First-principles data

anti-CdCl2-type cesium monoxide; hybrid DFT (HSE06); computed bandgap energy: 2.27 eV [experiment: band gap = 2.0 eV (approximate)]
defect chalcopyrite CdIn2Te4 (I-4); hybrid DFT (HSE06); computed bandgap energy: 1.66 eV [experiment: band gap = 1.2 eV (295 K, photocurrent spectroscopy)]
Sr₃BiBr₃ (No. 221); hybrid DFT (HSE06); computed bandgap energy: 2.18 eV
HgIn₂SiAs₄ (No. 121); HSE06+D3; computed bandgap energy: 0.71 eV